Zn$_{3}$LiNaTe$_{4}$ (space group #215), 1 + 1 superlattice by DFT-LDA => CBM effective mass 0.10 m0
In$_{2}$IBr (space group #12), 2 + 2 superlattice by r2SCAN meta-GGA => CBM effective mass 0.27 m0
CdZnC$_{2}$O$_{6}$ (space group #148), 1 + 1 superlattice by DFT (PBE) => CBM effective mass 0.73 m0
WMoSe$_{2}$Te$_{2}$ (space group #187), 1 + 1 superlattice by DFT-LDA => CBM effective mass 0.70 m0
GaInP$_{2}$ (space group #29), 2 + 2 superlattice by DFT (PBEsol) => CBM effective mass 0.06 m0 [experimental value: GaInP2 (alloy, F-43m): electron mass = 0.092 m_e (film, optically detected cyclotron resonance)]
SnRbBr$_{3}$ (space group #221) by r2SCAN meta-GGA => CBM effective mass 0.14 m0
Al$_{2}$In$_{2}$SSe$_{3}$ (space group #156) by PBE+D3(BJ) => CBM effective mass 0.44 m0
SnHf$_{2}$SiO$_{8}$ (space group #7), 2 + 2 superlattice by DFT (PBE) => CBM effective mass 0.45 m0
AlGaAsP (space group Pmm2), 2 + 2 superlattice by PBE+D3 (remark: doubtful) => CBM effective mass 0.21 m0
H2CaCdO2Cl2 (space group P3m1), 1 + 1 superlattice by DFT (PBEsol) => CBM effective mass 0.44 m0
AsSI (space group Pnma) by rev-vdW-DF2 => CBM effective mass 0.24 m0
SrSeS (space group #65), 1 + 1 superlattice by r2SCAN meta-GGA => CBM effective mass 0.74 m0
A-Gd$_{2}$O$_{3}$ by DFT (PBEsol) => CBM effective mass 3.08 m0
Al$_{2}$Ga$_{2}$As$_{3}$Sb (space group #5) by DFT (PBE) => CBM effective mass 0.09 m0
Al3Ga3P4As2 (space group Cm), 2 + 2 superlattice by PBEsol+D3 => CBM effective mass 0.33 m0
Bi$_{2}$LiNaTe$_{4}$ (space group #51), 2 + 2 superlattice by AM05 (remark: doubtful: the gap is so narrow that the bands may be inverted) => CBM effective mass 0.06 m0
CdPb$_{3}$Te$_{2}$Se$_{2}$ (space group #8), 1 + 1 superlattice by r2SCAN meta-GGA (remark: doubtful) => CBM effective mass 0.19 m0
zinc-blende GaN (space group #216) by PBEsol+D3(BJ) => CBM effective mass 0.16 m0 [experimental value: electron mass = 0.15 m_e (zincblende)]
Ga$_{4}$InAlP$_{6}$ (space group #156), 2 + 2 superlattice by DFT (PBEsol) => CBM effective mass 0.42 m0
InTlY$_{2}$O$_{2}$Se$_{2}$ (space group #25), 1 + 1 superlattice by DFT (PBEsol) (remark: doubtful: the gap is so narrow that the bands may be inverted) => CBM effective mass 0.36 m0
SnZnMgSiO$_{6}$ (space group #146), 1 + 1 superlattice by DFT (PBEsol) => CBM effective mass 0.30 m0
W$_{2}$SSe$_{3}$ (space group #156) by PBE+D3(BJ) => CBM effective mass 0.46 m0
Zn4TeSeS2 (space group Cm), 1 + 1 superlattice by r2SCAN meta-GGA => CBM effective mass 0.17 m0
cubic perovskite RbMgF$_{3}$ (space group #221) by DFT-LDA => CBM effective mass 0.47 m0
Zn$_{2}$Cd$_{2}$TeSe$_{2}$S (space group #160), 1 + 1 superlattice by DFT (PBEsol) => CBM effective mass 0.07 m0
In2GaP2As (space group Imm2) by DFT (PBE) => CBM effective mass 0.03 m0
Zn$_{2}$Mg$_{2}$S$_{3}$Se (space group #8), 4 + 4 superlattice by r2SCAN meta-GGA => CBM effective mass 0.23 m0
Zr$_{2}$GeSiO$_{8}$ (space group #6) by DFT (PBEsol) => CBM effective mass 0.52 m0
ZrCl$_{4}$ (space group #13) by PBE+D3(BJ) (remark: doubtful) => CBM effective mass 3.20 m0
Sn4TeSeS6 (space group C2), 2 + 2 superlattice by r2SCAN meta-GGA => CBM effective mass 0.35 m0
Sr2ZrTiO6 (space group P4/mmm), 2 + 2 superlattice by PW91 => CBM effective mass 0.67 m0
SiGeO4 (space group F-43m), 1 + 1 superlattice by GLLB-SC => CBM effective mass 0.54 m0